At the DFT-PBE level, Al2 Be1 C2 (P63/mmc, #194) shows a volume of 10.3 A^3/atom.

At the HSEsol level, Li1 Lu1 O2 (I41/amd, #141) shows a total magnetic moment per atom of 0.00 μB/atom.

According to r2SCAN+rVV10, Cu1 K1 Te2 (I-4m2, #119) has a volume of 28.4 A^3/atom.

According to DFT-r2SCAN, Cr1 Ge1 Ni1 (Pnma, #62) has a total magnetic moment per atom of 0.00 μB/atom.

In the lab, Mn3 N1 Zn1 (Pm-3m) shows an ordered moment of 1 μB (cubic, for Mn, 4.2 K, Mn II site). At the DFT-PBE level, Mn3 N1 Zn1 (Pm-3m, #221) shows a maximum magnetic moment on an individual atom of 2.22 Bohr magnetons, a magnetic polarization J of 0.00 T, a magnitude of the spin polarization at the Fermi level of 0.0 % and an energy change from FM to the most stable non-FM ordering of -48 meV per magnetic atom.

At the r2SCAN+U level, Ba2BiMnO6 (Fm-3m) shows an enthalpy of formation of -2.26 eV atom⁻¹.

According to DFT-r2SCAN, H1 Hf1 O1 (P4/nmm, #129) has a theoretical density of 12.01 g/cc, an energy above the convex hull of competing phases of 371 meV/atom, a cohesive energy Ec of 5.64 eV atom⁻¹ and a D(EF) of 0.50 per eV per atom.

According to DFT-r2SCAN, In1 Lu1 Pt1 (P-62m, #189) (no spin) has a volume of 20.8 A^3/atom.

According to DFT-r2SCAN, CaZn (Cmcm) has a calculated band gap of 0.00 eV.

According to r2SCAN+rVV10, Be1 K4 P2 (R-3m, #166) has a total magnetic moment per atom of 0.00 μB/atom.

According to r2SCAN+rVV10, Nb4 O15 Rb5 V1 (P4, #75) has a bulk elastic modulus of 62 GPa.

According to r2SCAN+U, CaNiF5 (C2/c) has a maximum magnetic moment on an individual atom of 0.90 Bohr magnetons, a magnetic polarization J of 0.00 T and an energy change from FM to the most stable non-FM ordering of -37.2 meV per magnetic atom.

At the DFT-r2SCAN level, Ca1 Cd1 Hf2 O6 (Pmn21, #31) shows an ε_elec from r2SCAN of 4.39.

At the r2SCAN+U level, Fe3 O14 Te3 (P1, #1) shows an enthalpy of formation of -1.22 eV atom⁻¹.

At the DFT-r2SCAN level, Fe1 H4 Li2 (I4/mmm, #139) shows a calculated direct gap Eg^dir of 1.07 eV.

Experiment gives BaSiN2 (Cmce) a volume of 15.09 Å³/atom (150 K, diffraction). At the DFT-HSE06 level, BaSiN2 (I222) shows a volume of 18.8 A^3/atom.